Calculated properties

We ran hybrid DFT (HSE06) on monoclinic Sr₂P₂Se₆ [P2₁/c] and found that its calculated band gap is 3.18 eV.

We ran DFT (r2SCAN) on monoclinic manganese hafnium nitride (MnHfN₂) [P2/c] and found that its net moment is 0.00 μB per atom.

When tetragonal cesium lanthanum rhodium phosphide (CsLaRh₄P₄) [P4/mmm] is calculated with DFT (r2SCAN), the energy of formation is -1.00 eV per atom.

When matlockite-type barium bromide fluoride is calculated with r2SCAN+rVV10, the energy of formation is -3.48 eV per atom.

When orthorhombic LuCuGa₃ intermetallic [Cmcm] is calculated with DFT (r2SCAN), the energy of formation is -0.45 eV per atom.

When the (1 1 0) chalcopyrite copper aluminium disulphide surface is calculated with DFT (r2SCAN), the surface energy is 0.64 J/m².

We ran r2SCAN+rVV10 on orthorhombic ThCoGa₄ intermetallic [Cmcm] and found that its calculated band gap is 0.00 eV. When it is measured, the band gap is 0 eV (metallic, no gap).

When monoclinic lanthanum lutetium yttrium oxide (La₂LuYO₆) [P2₁/c] is calculated with DFT (r2SCAN), the net moment is 0.00 μB per atom.

When H in a dilute Mo–Ti alloy (3000 ppm Ti) subjected to −0.8 GPa at 60 °C is calculated with PBE with harmonic transition-state theory and trapping (remark: positive pressure is hydrostatic tension), the log10 of the permeability in mol/(m s Pa^½) is -18.67.

We ran PBEsol on Ge: germanium with 2 C added and 3 Ge removed, structure 2eb4a6 and found that its energy from the start is 0.15 eV.

We ran HSE06 defect energies with mass action on WS₂ grown at 1100 °C (anion share 0.8) with Ta at a doping level of 10^20.65 cm⁻³ and found that its log10 of the holes per cm³ is 20.65 and its supersaturation is -0.0743 eV.

When Ir(111)-supported Pd₃Zn with an applied strain of +0.5% at 240 °C is calculated with RPBE harmonic vibrations, the C-O stretch of atop CO is 2049 cm⁻¹.